Computed values

crystal	symmetry	case	measured	functional	plasma energy of the free electrons [eV]
CsCl-type AlSc	-	-	-	r2SCAN+rVV10, from the optical spectrum	3.67
Nd-Ni-Ga compound NdNiGa2	Cmmm	-	-	r2SCAN+rVV10, from the optical spectrum	4.61
Nb-Pd compound Nb3Pd	Pm-3n	-	-	r2SCAN, from the optical spectrum	3.01
WC-type VN	-	-	VN (Fm-3m): plasma energy 6.4 eV (film, 300 nm, spectroscopic ellipsometry)	r2SCAN, from the optical spectrum	1.62
Sn4Zr8CN3	P-3m1	-	-	r2SCAN, from the optical spectrum	4.88
Sr-Ir compound Sr3Ir	Cmcm	wavelength: 800, thickness: 10	-	r2SCAN, from the optical spectrum	2.57
ErMnNi4	F-43m	-	-	r2SCAN, from the optical spectrum	3.64
yttrium germanide YGe3	Cmcm	-	-	r2SCAN, from the optical spectrum	5.26